According to optB88-vdW, MnB2 (space group P6/mmm) has an enthalpy of formation of -0.28 eV per atom. When it is measured, the formation enthalpy is -94.2 kJ/mol (298 K).
According to r²SCAN+D3(BJ), VSeS (space group Pm) (on the lattice of TaSeS) has a total magnetic moment per atom of 0.34 μ_B/atom.
According to PET-MAD-S 1.6 (machine-learned potential), Ta5W2 (space group R-3m) has a polycrystalline shear modulus in the Voigt-Reuss-Hill approximation of 48.29 GPa, a Hill-averaged Young's modulus of 131.6 GPa, a stiffness matrix element C11 of 231.1 GPa, a stiffness matrix element C12 of 127.8 GPa, a stiffness matrix element C13 of 117.2 GPa and a stiffness matrix element C33 of 246.9 GPa.
At the r²SCAN+SOC level, Ag6CdGe (space group P4/mmm) shows an enthalpy of formation of 0.05 eV per atom.
At the CHGNet 0.3.0 (machine-learned potential) level, Ba2MnP2O8 (space group C2/m) (+1.6% biaxial strain in the (001) plane) shows an average volume per atom of 17.4 Å³ per atom. When unstrained Ba2MnP2O8 (P21/c) is measured, the volume is 14.89 Å³/atom (diffraction).
According to N12, HfZrS2Se2 (space group P3m1) (remark: doubtful: it includes the strain energy of another functional's geometry) has an energy relative to the ordered Cm structure of 0.329 meV atom⁻¹.
According to LAK, Nb2VN3 (space group I4/mmm) has a total magnetic moment per atom of 0.28 μ_B/atom.
According to HSE, Mn5Mo2 (space group I4/mmm) (remark: doubtful) has an average volume per atom of 16.9 Å³ per atom.
According to HSE, Mn5B6 (space group Cmmm) (no spin) has a calculated band-gap energy of 0.00 eV.
According to LDA (VWN), CdSc2CSn (space group P4/mmm) has an electronic density of states near the Fermi level (within about 0.2 eV) of 0.280 states/eV per atom.
At the r²SCAN level, Pt3HgIn2 (space group P4/mmm) shows a frequency of the lowest Γ-point optical mode (negative values denote imaginary frequencies) of 36.68 1/cm.
According to r²SCAN, Cu8AgAu (space group P2/m) has a B0 of 150 GPa.
At the HLE17 level, NiAs-type NbS (space group P63/mmc) (-3% uniaxial strain along [1-100]) shows an electronic density of states near the Fermi level (within about 0.2 eV) of 0.741 states/eV per atom and a mean carrier speed at the Fermi energy of 4.858 10⁵ m/s.
According to r²SCAN+D3(BJ), CaBiO3 (space group R-3) has an electron effective mass m* of 0.46 m_e.
According to r²SCAN+D3(BJ), TaSn2S6 (space group C2/m) has a density of 5.043 g/cm^3, a mean nearest-neighbour distance of 2.499 Å, a unit-cell parameter a of 13.40 Å, a lattice parameter b of 3.552 Å, a unit-cell parameter c of 8.685 Å and a cell angle beta (conventional cell) of 103.3 °.
According to HSE, a two-dimensional crystal of B2NAs has a valence band maximum below the vacuum level of 5.76 eV.
At the r²SCAN level, ScZr2NbC4 (space group P-1) shows a density of 6.155 g/cm^3, a mean nearest-neighbour distance of 2.289 Å, a unit-cell parameter a of 6.539 Å, a lattice parameter b of 6.542 Å and a unit-cell parameter c of 6.553 Å.
At the r²SCAN level, Fe2Co7Pt3 (space group Cm) (remark: doubtful: it relaxed to a cell whose proportions differ from the given one's by over 8%) shows an electronic density of states near the Fermi level (within about 0.4 eV) of 0.699 states/eV per atom, a spin polarisation near the Fermi level of -62.65 % and a maximum site-projected spin moment of 3.165 Bohr magnetons.
At the SevenNet-l3i5 (machine-learned potential) level, V5ReFe4 (space group P4/mmm) shows a stiffness matrix element C44 of 32.95 GPa, a Poisson's ratio νH in the Hill approximation of 0.412, a longitudinal sound velocity vl (polycrystalline) of 5.299 km/s, a polycrystalline transverse sound velocity of 2.050 km/s and a Debye temperature ΘD from the average sound velocity of 299.1 K.
According to PBEsol+DMFT, HfMoZr4N6 (space group Pm) has a largest long-lived d-shell local moment in the paramagnetic state of 0.153 Bohr magnetons, a max. instantaneous d moment of 1.630 Bohr magnetons and a mass enhancement m*/m of 1.066.
At the HSE level, BeMg6Te7 (space group R3) shows an enthalpy of formation of -0.94 eV per atom.
According to r²SCAN, WPS5 (space group C2/c) has an enthalpy of formation of -0.29 eV per atom.
At the HSE level, Cu2HgPbSeTe3 (space group Cm) shows a calculated band-gap energy of 0.00 eV.
According to HSE06@PBE, a sheet of Sb2S3 (-1.6% uniaxial strain along a shortest lattice vector) has a valence band maximum below the vacuum level of 5.84 eV.